We ran AM05 on In3GaAlP5 in Imm2 and found that its mean electron mass is 0.12 electron masses.

We ran HSE06@PBE on rhombohedral LaAlO3 and found that its calculated band gap is 5.95 eV. In the lab, it shows a band gap of 5.6 eV (single crystal, optical measurement).

We ran DFT-PBEsol on Sc4Se3Te3 in C2 (+2.4% shear strain between [010] and [001]) and found that its mean distance to the nearest neighbour is 2.711 Å, its shortest distance from Te to its first shell of neighbours is 2.827 Å and its longest distance from Te to its first shell of neighbours is 2.946 Å.

When LiGaAsCl in I212121 (at 3 GPa) is calculated with DFT-PBE (remark: doubtful), the static permittivity is 13.0.

When a 2D slab of ZrS2 is calculated with DFT (r2SCAN), the calculated band gap is 1.58 eV.

When NiFe in R-3m is calculated with DFT-PBE, the volume is 11.3 Å³ per atom. As measured, NiFe (P4/mmm) has a volume of 11.49 Å³/atom (diffraction).

We ran DFT (LDA) on KNO3 phase IV in Pnma and found that its calculated band gap is 2.79 eV.

We ran PET-MAD-S 1.6 (machine-learned potential) on NiSi2 in Fm-3m (-3% uniaxial strain along [110], other dimensions held) (remark: without LO-TO splitting) and found that its top optical phonon is 369 cm⁻¹.